How well do first-principles methods describe NaSb (P21/c)?

Volume. Calculations give 30.37 Å³/atom with DFT-PBE, 29.66 Å³/atom with vdW-DF-cx, 30.24 Å³/atom with rVV10, 32.08 Å³/atom with RPBE, 29.79 Å³/atom with PBE0, 30.58 Å³/atom with SevenNet-0 (machine-learned potential), 29.81 Å³/atom with hybrid DFT (HSE06), 27.64 Å³/atom with DFT (LDA), 29.02 Å³/atom with HSEsol, 29.76 Å³/atom with optB88-vdW, 28.52 Å³/atom with OFR2, 29.34 Å³/atom with vdW-DF3-opt2, 29.83 Å³/atom with DFT (r2SCAN) and 29.12 Å³/atom with DFT-PBEsol. Experiment gives 29.80 Å³/atom (diffraction).